Within PET-MAD-S 1.6 (machine-learned potential), InGa4P2Sb3 in R3m (at 1 GPa) is found to have a mean atomic volume of 26.0 Å^3/atom. KHCl2 in I4/mcm was studied in r²SCAN-L, where its mean atomic volume equals 22.8 Å^3/atom. SnIrTe in P2_1/c (-4.5% biaxial strain parallel to (001)) was studied in HISS+SOC, where its mean atomic volume equals 20.7 Å^3/atom. In the lab, AuKTe (P63/mmc) shows a volume of 30.36 Å³/atom (diffraction). Within DFT (PBEsol), AuKTe in F-43m is found to have a mean atomic volume of 28.3 Å^3/atom. Within r²SCAN+D3(BJ), zinc-blende magnesium selenide in F-43m (+1.2% biaxial strain parallel to (111)) is found to have a mean atomic volume of 26.2 Å^3/atom. Zr2Hf in P-62m was studied in GAM, where its mean atomic volume equals 23.4 Å^3/atom. Within PET-MAD-S 1.6 (machine-learned potential), InAuSc2 in P4/mmm is found to have a mean atomic volume of 20.9 Å^3/atom. Within PET-OMat-S (machine-learned potential), ScYS4 in P-1 is found to have a mean atomic volume of 21.4 Å^3/atom. In the lab, Na3SbS4 (P-421c) shows a volume of 23.39 Å³/atom (diffraction). Na3SbS4 in P-43m was studied in DFT (r2SCAN), where its mean atomic volume equals 28.6 Å^3/atom. CoFeMn2Ba2P4 in C222 (at a pressure of 9 GPa) was studied in DFT (PBEsol), where its mean atomic volume equals 16.0 Å^3/atom. Zn3CdSe4 in Amm2 was studied in hybrid DFT (HSE06), where its mean atomic volume equals 25.8 Å^3/atom. Within LAK, Y2B in R-3m is found to have a mean atomic volume of 27.6 Å^3/atom.